Simulation summary

Mg₂ZrNi intermetallic (P4mm, tetragonal) by DFT-r2SCAN -> μ_0M_s 0.064 T, spin polarization of the density of states at the Fermi level 0.0 %
Sc4Mg3Rh (P4/mmm) by DFT-r2SCAN -> bulk modulus 54.1 GPa
molybdenum(IV) telluride (P6̄m2, hexagonal) by GW (G0W0 from r2SCAN) -> theoretical direct gap E_g^dir 1.33 eV, quasiparticle renormalization factor Z at the VBM 0.73, CBM quasiparticle weight Z 0.74, theoretical electronic band gap E_g with SOC included 1.10 eV, theoretical direct band gap with SOC 1.23 eV; vs experiment: MoTe2 (2H, P63/mmc): band gap 1.0 eV (bulk, indirect); MoTe2 (P63/mmc): smallest direct gap 1.03 eV (room-temperature photoluminescence)
lead cadmium iodide (Pb₂CdI₆) (P3̄1m, trigonal) by r2SCAN shifted to the HSE06 gap with spin–orbit coupling -> theoretical onset energy in excess of the band gap E_g 0.04 eV, direct absorption onset at α = 10 μm⁻¹ 2.86 eV, α_dir(589 nm) 0.00 per μm, ideal PCE at 0.5 μm absorber thickness (direct transitions only) 10.3 %
Ca₂Ag₃Sn intermetallic (Fmmm, orthorhombic) by DFT-r2SCAN -> density of states at the Fermi level with spin-orbit coupling 0.32 per eV per atom
barium cobalt nitride (BaCoN) (Pnma, orthorhombic) by DFT-r2SCAN -> electron effective mass 0.37 m₀
C₁₇H₁₀Br₂O₄S (P1̄, triclinic) by r2SCAN+rVV10 -> electron occupation of the 2p subshell per carbon atom 2.7, band center ε_2p − E_VBM of occupied C states -4.91 eV, electron occupation of the 1s subshell per hydrogen atom 0.7, band center ε_1s − E_VBM of occupied H states -5.99 eV, electron occupation of the 2p subshell per oxygen atom 4.5, band center ε_2p − E_VBM of occupied O states -3.70 eV
nickel indium antimonide (Ni₆InSb) (Pmm2, orthorhombic) by DFT-r2SCAN -> width of the hyperbolic frequency range 0.00 eV, average interband ε₂ between 800 and 2500 nm 40
Li5SbS4 (Immm) by DFT-r2SCAN -> mean Bader basin volume V_Bader of Li 3.8 Å^3, mean Bader basin volume V_Bader of Sb 19.7 Å^3, mean Bader basin volume V_Bader of S 36.7 Å^3
LuMnPO (Pmc21) by DFT-r2SCAN -> average volume per atom 17 A^3/atom
barium gadolinium cadmium sulfide (Ba₄Gd₂Cd₃S₁₀) (Cmc2₁, orthorhombic) by r2SCAN+rVV10 -> elastic modulus c11 105 GPa, elastic modulus c12 32.4 GPa, elastic modulus c13 38.8 GPa, elastic modulus c22 70.8 GPa, elastic modulus c23 39.7 GPa, elastic modulus c33 74.5 GPa
gold tantalum selenide (AuTa₂Se₆) (C2/m, monoclinic) by r2SCAN+rVV10 -> density of states at the Fermi level with spin-orbit coupling 0.31 per eV per atom